With PET-OMat-S (machine-learned potential), we obtain for cerium silver copper germanide (CeAgCuGe2) (I-4m2) (-1% biaxial strain in the (001) plane) a volume of 19.0 Å3/atom.
With PBE, we obtain for aluminum antimonide (Cmcm) (+3% uniaxial strain along [010], other dimensions held) a D(E) averaged from about 0.2 eV below to about 0.2 eV above E_F of 0.419 states/eV per atom and a uniaxial stress σ (positive in tension) of 1.000 GPa.
With MACE-MPA-0 (machine-learned potential), we obtain for NbSiC2 (P3m1) a volume of 12.6 Å3/atom.
When Si0.5Ge0.5 (diamond-type random alloy, Fd-3m) is measured, the highest zone-centre phonon is 490 cm⁻¹ (film, 300 K, Raman scattering). With PBE+rVV10L, we obtain for zinc-blende SiGe (F-43m) (+2.4% biaxial strain in the (110) plane, other dimensions held) (remark: without LO-TO splitting) a highest optical phonon frequency at Γ of 387 1/cm.